With RPA, on RPBE's structures, we obtain for a (001)-oriented Pd₄GeSb surface (Pnma, #62) (sites: 1) an E_ads(H) from the RPA of -0.31 eV, an E_ads(S) from the RPA of -1.26 eV and a RPA adsorption energy of H relative to that of S of 0.94 eV. Calculations on a neutral vacant Mg site in orthorhombic magnesium germanium nitride with r²SCAN with the RPA's correction yield a RPA-corrected E_f(V_Mg) of 7.44 eV. Calculations on barium yttrium tantalate (I4/m, #87) with r²SCAN yield a ρ of 7.05 g/cm^3, an energy above the convex hull of competing phases of -85 meV/atom and an atomisation energy per atom of 6.80 eV/atom. Calculations on NaSb(PO4)2 (R-3) with r²SCAN+rVV10 yield a total magnetic moment per atom of 0.0 μB/atom. With r²SCAN+rVV10, we obtain for Dy3Se2 (R-3m) an E_form of -1.6 eV/atom. Calculations on La8CrV7O32 (P1) with HSE06 yield a ρ of 5.06 g/cm^3 and an energy above the convex hull of competing phases of 25 meV/atom. Calculations on a (100)-oriented Na₂ZnSiS₄ surface (I-4, #82) with r²SCAN yield a surface energy per unit area of 0.4 J/m². With r²SCAN, we obtain for Bi₂GeO₅ (Cmc2₁, #36) a theoretical bandgap of 3.0 eV. In experiments on Bi2GeO5 (orthorhombic, Cmc21), the optical gap is 3.35 eV (powder, nanostructure, from absorption edge near 370 nm, nanosheet microflowers, UV-vis diffuse reflectance). Calculations on MnPdGe (Pnma) with r²SCAN (remark: the magnetic order is undecided) yield a max. atomic moment of 3.95 μB, a magnetization of 0.00 T, a Fermi-level spin polarization magnitude of 0.00 % and a magnetic energy difference ΔE = E_other − E_FM (lowest-energy other order) of -3 meV per magnetic atom. In the lab, MnPdGe (P-62m) shows a saturation moment per atom of 1.167 μB (powder, 6 K, saturation magnetization). With r²SCAN+rVV10, we obtain for CuGa₅Se₈ (P-42m, #111) a shear modulus of 28 GPa and a Young's modulus of elasticity of 71 GPa. With r²SCAN, we obtain for PbIn₄Te₇ (Pmn2₁, #31) an E_form of -0.5 eV/atom. Calculations on KSO₂Br (Pmmn, #59) with r²SCAN+rVV10 yield a bulk modulus of 16 GPa. With HSE06, we obtain for Cu₁₆Zn₈Sn₇WS₃₂ (I-4, #82) a theoretical bandgap of 1.1 eV. With r²SCAN, we obtain for B2 ScRh an E_form of -1.1 eV/atom. In the lab, ScRh (Pm-3m) shows a formation enthalpy of -189 kJ/mol. Calculations on SrPdIn (Pnma, #62) with r²SCAN+rVV10 yield a shear modulus of 25 GPa and a Young's modulus of elasticity of 66 GPa. Calculations on ZrAl₄C₄ (P-3m1, #164) with r²SCAN yield a bulk modulus of 185 GPa. Calculations on Sr16ZnCr7Sb8O48 (I4/m) with r²SCAN+U (remark: the magnetic order is undecided) yield a max. atomic moment of 2.40 μB, a magnetization of 0.24 T, a Fermi-level spin polarization magnitude of 100 % and a magnetic energy difference ΔE = E_other − E_FM (lowest-energy other order) of 0.0 meV per magnetic atom. Calculations on interstitial H in lithium diselenide (P-1, #2) with the study of a defect (r²SCAN, against HSE06's band edges) yield a defect formation energy at mid-gap under the most favorable growth conditions of 1.62 eV. Calculations on O1-nickel dioxide (P-3m1, #164) with r²SCAN+U+rVV10 yield a ρ of 5.21 g/cm^3 and an energy above the convex hull of competing phases of 156 meV/atom. Calculations on potassium niobate (Amm2, #38) with r²SCAN yield an E_form of -2.8 eV/atom. When it is measured, the formation enthalpy is -1336 kJ/mol (orthorhombic perovskite, powder, 298 K, oxide melt solution calorimetry with thermochemical cycle). With r²SCANh, we obtain for OsSbTe (P2₁/c, #14) a theoretical bandgap of 1.5 eV. With r²SCANh, we obtain for Y₂FeCrO₆ (P2₁/c, #14) a theoretical bandgap of 2.9 eV. Calculations on the (11-20) surface of Zr5ZnSn3 (P63/mcm) with r²SCAN yield a surface energy per unit area of 1.7 J/m². Calculations on a (010)-oriented Nd₃Ni₂Ga₃ surface (Cmcm, #63) (treated as non-magnetic) with r²SCAN yield a surface energy per unit area of 0.8 J/m².